YLu3Si4 [Cm] / PET-MAD-S 1.6 (machine-learned potential) / bulk modulus: 87 GPa
rock-salt CaO [Fm-3m] / r2SCAN0 / calculated widest gap near the Fermi level: 6.418 eV / calculated gap between filled and empty levels: 6.418 eV; vs observed: band gap 7.03 eV
HfTi3C2As2 [P3m1], (11-20) surface, slab thickness = 6.4 Å / PET-MAD-S 1.6 (machine-learned potential) / surface energy: 2.41 J/m2
Ti4InSbN2 [P-6m2], neutral N self-interstitial, 32-atom supercell / DFT (LDA) / density of states within about 0.4 eV of the Fermi level: 0.552 states/eV per atom
Ba2HfNbO6 [Fm-3m] / DFT (r2SCAN) / Poisson's ratio (Hill average): 0.268 / longitudinal speed of sound in a polycrystal: 6.427 km/s / transverse speed of sound in a polycrystal: 3.619 km/s / elastic Debye temperature: 496.2 K
CoPd3 [I4/mmm], (100) surface, slab thickness = 7.6 Å / mBEEF (remark: doubtful: it includes the strain energy of another functional's geometry) / surface energy: 1.26 J/m2
AuAg4, (10-11) film, about 10 Å thick ({733} on the underlying cubic axes), with Li for the outermost Ag / DFT-PBEsol / mean distance to the nearest neighbour: 2.768 Å / height between the outermost atoms: 8.925 Å / distance from a replaced site to the nearest atom of the rest of the film: 2.642 Å
Y2ZnMnO6 [C2/m], neutral vacant Zn site, 40-atom supercell / DFT-PBEsol / net spin moment of the cell: 10 μB / largest spin moment on one atom: 2.174 μB
SrIrIn2 [Cmcm], (001) surface, slab thickness = 16.1 Å / SCAN+rVV10 / work function: 3.86 eV
ZrSn2S2Se4 [Cm], sheet, 1 layer / HSE06+D3 / mean distance to the nearest neighbour: 2.614 Å / height between the outermost atoms: 3.280 Å / lattice constant a: 3.743 Å / lattice constant b: 19.64 Å
MgCd5S6 [R3], Sb at the S position (site 4 of 4), 16.7% Sb-doped / DD-PBE0 / calculated widest gap near the Fermi level: 0.877 eV / calculated gap between filled and empty levels: 0.000 eV / net spin moment of the cell: 0.998 μB / largest spin moment on one atom: 0.410 μB
Ti2Rh [Cmcm], (001) surface, slab thickness = 4.3 Å / DFT (r2SCAN) / density of states within about 0.2 eV of the Fermi level: 1.369 states/eV per atom
Li2SrGeS4 [I-42m], (100) surface, slab thickness = 6.5 Å / SOGGA / calculated smallest direct gap: 2.856 eV; vs observed: bulk Li2SrGeS4 (I-42m): band gap 3.75 eV (powder, optical absorption edge)
Sc3NiAl3Si2, (10-10)-oriented film, with a thickness of about 11 Å, orientation given in the ordered crystal's own axes / hybrid DFT (HSE06) / work function: 3.42 eV
Ti3IrCo2 [P4/mmm], Mn at the Co position, 1 of 8 replaced / DFT-PBEsol / substitution energy: -0.19 eV
TiBi2, (101)-oriented film, thickness ≈ 9 Å, Pb substituted for the outermost Bi / hybrid DFT (HSE06) / work function: 3.89 eV
Mg4ZnGa [P4/mmm], (110) surface, slab thickness = 11.5 Å / rMS-RPBEl / work function: 3.74 eV
In4Se3S [P-6m2], As substituting for Se (site 2 of 3), 1 in 18 / HSE06+D3(BJ) (remark: doubtful) / net spin moment of the cell: 1 μB
K2SbBr5 [C2], (100) surface, slab thickness = 11.8 Å / HISS (remark: doubtful: it includes the strain energy of another functional's geometry) / surface energy: 0.14 J/m2
HfZrIr2Ni2 [Pm] / hybrid DFT (HSE06) / density of states within about 0.4 eV of the Fermi level: 0.532 states/eV per atom / energy of mixing from HfIrNi and ZrIrNi in the Cmcm structure: 0.173 meV/atom
Fe6ZrGe4 [R-3m], (0001) surface, 13.1 Å film / SOGGA (remark: not the ground state) / net magnetic moment: 1.28 μB/atom
GdPdSb [P63mc], (10-10) surface, 11.8 Å film / hybrid DFT (HSE06) / net magnetic moment: 2.34 μB/atom
RuAl2 [I4/mmm], Pb at the Ru position, 1 of 16 replaced / WC (remark: doubtful: it includes the strain energy of another functional's geometry) / substitution energy: 5.03 eV
Hf4Fe4Ir2Rh2Al3In [Fmm2] / N12 / volume: 14.5 Å³/atom